{"formula": "TiBr₂F", "sg": "No. 131", "xc": "HSE06 hybrid DFT", "calculated energy gap [eV]": 2.5}
{"formula": "NaLi(N₃)₂", "sg": "No. 12", "xc": "r2SCAN meta-GGA", "E_f [eV atom⁻¹]": -0.1}
{"formula": "Ba3Mn2As2Te2", "sg": "I4/mmm", "xc": "r2SCAN meta-GGA", "calculated energy gap [eV]": 0.9}
{"formula": "B2 NiGa", "sg": "Pm-3m", "xc": "DFT (PBE)", "volume [Å³/atom]": 12, "experiment": "volume 12.02 Å³/atom (diffraction)"}
{"formula": "Hf₂TeO₆", "sg": "No. 14", "xc": "r2SCAN meta-GGA", "E_f [eV atom⁻¹]": -2.9}
{"formula": "LiCeIr", "sg": "No. 62", "xc": "r2SCAN meta-GGA", "net magnetization [Bohr magnetons per atom]": 0.1}
{"formula": "W₂CoB₂", "sg": "No. 71", "xc": "r2SCAN meta-GGA", "elastic shear modulus [GPa]": 228, "Young's modulus of elasticity [GPa]": 564}
{"formula": "Cs2MgAg2P2", "sg": "C2/m", "xc": "HSE06 hybrid DFT", "E_f [eV atom⁻¹]": -0.4}